Computed values

jadarite (NaLiHSiB₃O₈) by LDA -> atomic volume 9.4 Å³ per atom; vs measured: volume = 9.90 Å³/atom (298 K, diffraction)
orthorhombic perovskite ScAlO₃ by optB88-vdW -> atomic volume 9.4 Å³ per atom; vs measured: volume = 9.30 Å³/atom (293 K, diffraction)
K2WO4 in C2/m by PBEsol -> atomic volume 18.1 Å³ per atom; vs measured: volume = 18.36 Å³/atom (diffraction)
Ba₅In₄Te₄S₇ in Imm2 by HSE06 -> atomic volume 32.2 Å³ per atom; vs measured: volume = 31.43 Å³/atom (293 K, diffraction)